RbCrH2S (space group Cmcm) by r2SCAN meta-GGA -> cell volume per atom 20.5 Å³/atom
Ta4C3O2 (space group R-3m) by r2SCAN+rVV10 -> cell volume per atom 11.4 Å³/atom
Y2FeBr2 (space group P-3m1), spin-restricted by r2SCAN+rVV10 -> cell volume per atom 25.5 Å³/atom
Nb4H7 (space group P-43m) by r2SCAN meta-GGA -> cell volume per atom 8.4 Å³/atom
half-Heusler LuNiBi by r2SCAN meta-GGA -> cell volume per atom 21.4 Å³/atom
FrAlHBr3 (space group Pnma) by r2SCAN+rVV10 -> cell volume per atom 34.2 Å³/atom
TlCl2 (space group I41/a) by r2SCAN meta-GGA -> cell volume per atom 31.9 Å³/atom
URuB4 (space group Pbam) by r2SCAN meta-GGA -> cell volume per atom 10.2 Å³/atom
demicheleite-(I) (BiSI) by rev-vdW-DF2 -> cell volume per atom 30.8 Å³/atom [experimental value: volume 29.62 Å³/atom (diffraction)]
CaMnGa2Ge (space group P4/nmm) by r2SCAN meta-GGA -> cell volume per atom 19.5 Å³/atom
K2Ba2OTe2 (space group I4/mmm) by HSE06 hybrid DFT -> cell volume per atom 36.3 Å³/atom
K2Ba4Nb2O9(O2) (space group P1) by r2SCAN meta-GGA -> cell volume per atom 17.3 Å³/atom
Ca2LaNbO6 (space group P21) by r2SCAN meta-GGA -> cell volume per atom 13.6 Å³/atom
ZrV3P2 (space group Pmn21), no spin by r2SCAN meta-GGA -> cell volume per atom 13.9 Å³/atom
BeBO2F (space group P21) by r2SCAN meta-GGA -> cell volume per atom 8.6 Å³/atom
La2MgTiAl2 (space group C2/m) by r2SCAN meta-GGA -> cell volume per atom 24.3 Å³/atom
SrCaHf2O6 (space group R3) by r2SCAN meta-GGA -> cell volume per atom 13.4 Å³/atom
SmMn6Ge6 (space group P6/mmm) by r2SCAN meta-GGA -> cell volume per atom 14.8 Å³/atom
CrOCl (space group Pmmn) by r2SCAN meta-GGA -> cell volume per atom 16.5 Å³/atom
orthorhombic PbF2 by r2SCAN meta-GGA -> cell volume per atom 16.2 Å³/atom [experimental value: volume 16.01 Å³/atom (diffraction)]
TiIn2 (space group Pbam) by r2SCAN meta-GGA -> cell volume per atom 20.8 Å³/atom
K3NbO2S2 (space group Fmm2) by HSEsol -> cell volume per atom 26.5 Å³/atom
ThAl3 (space group I4/mmm) by r2SCAN meta-GGA -> cell volume per atom 22.1 Å³/atom
Ba2AgOsO6 (space group I4/m) by r2SCAN meta-GGA -> cell volume per atom 14.9 Å³/atom